Calculated properties

MoSn15Ge16Si31Br (space group P1, #1)
functional: r²SCAN
volume per atom: 24.2 A^3/atom

Ba5SrMg2Si4O16 (space group P2), (101) surface
functional: r²SCAN
surface energy γ: 0.97 J/m^2

SrCoAl4 (space group Pmma, #51), (001) facet, ISPIN = 1
functional: r²SCAN
surface energy γ: 0.93 J/m^2

Zr2S (space group P4/nmm, #129)
functional: r2SCAN+rVV10
remark: the magnetic order is undecided
highest magnetic moment on any atom: 0.24 μB
volume magnetization μ0M: 0.00 T
absolute value of the spin polarization at EF: 0.00 %
energy by which FM order is favored over the best competing order: -3 meV per magnetic atom

B2 ScIr
functional: r²SCAN
E_form: -1.12 eV/atom
experiment: formation enthalpy -180 kJ/mol, or -0.93 eV per atom (give or take 0.031, by direct synthesis calorimetry)

LuCdAsSe (space group Pnma, #62)
functional: r2SCAN+rVV10
bulk modulus B0: 52 GPa

Ti2Mo4Ga (space group Pnma, #62), ISPIN = 1
functional: r²SCAN
E_form: -0.07 eV/atom

Ba2Ca(BO3)2 (space group C2/m, #12)
functional: r²SCAN
net magnetization: 0.00 μB/atom

ZnAl2SiAs4 (space group Pmn21, #31)
functional: HSE06
calculated smallest direct band-gap energy Eg,dir: 2.10 eV
calculated Eg (with SOC): 1.85 eV
ρ_calc: 4.16 g/cm3
energy relative to competing phases: 11 meV atom⁻¹

Ga2Te3 (space group P61)
functional: r2SCAN+rVV10
volume per atom: 31.3 A^3/atom

ScRu4Ge2 (space group P42/mnm, #136), He_i defect
functional: GGA-PBEsol
interstitial helium binding energy: -2.24 eV
partial atomic volume of a single added He atom: 5.1 Å³
change in total magnetization of the cell upon insertion of one He atom: 0.00 μB

ScPb2 (space group P6222, #180)
functional: HSE06
ρ_calc: 9.77 g/cm3
energy relative to competing phases: 116 meV atom⁻¹

B7AsP6 (space group R3, #146), H_i defect
functional: the study of a defect (r2SCAN, against HSE06's band edges)
E_form (mid-gap Fermi level, growth conditions favoring the defect): 3.30 eV

LuIr4B4 (space group I41/acd), (100) surface
functional: r²SCAN
ΔE_ads of undissociated CH4 at the r²SCAN level: -0.44 eV

TiTeO5 (space group P21/c)
functional: r²SCAN
volume per atom: 11.1 A^3/atom

B4As3P (space group I-42m)
functional: r²SCAN
net magnetization: 0.00 μB/atom

KCuThSeS2 (space group Cmcm, #63)
functional: HSE06
volume per atom: 26.9 A^3/atom

GeV2O5 (space group Cmcm)
functional: r²SCAN
bulk modulus B0: 201 GPa

Fe4BeSbAs (space group P4/mbm, #127)
functional: r²SCAN
bulk modulus B0: 107 GPa

Zr5Pd5Cu2Au8 (space group P2/c, #13)
functional: r²SCAN
E_form: -0.60 eV/atom

Li2MnTiO4 (space group P4122, #91)
functional: r2SCANh
net magnetization: 0.00 μB/atom

AgPb7Al16Se16S16 (space group P2)
functional: HSEsol
remark: the magnetic order is undecided
net magnetization: 0.02 μB/atom

Fe2Co4IrPt8Al (space group P4/mmm, #123)
functional: r²SCAN
volume per atom: 13.8 A^3/atom

ZnAl31As31Po (space group Cm, #8), (11-1) facet
functional: r²SCAN
surface energy γ: 0.83 J/m^2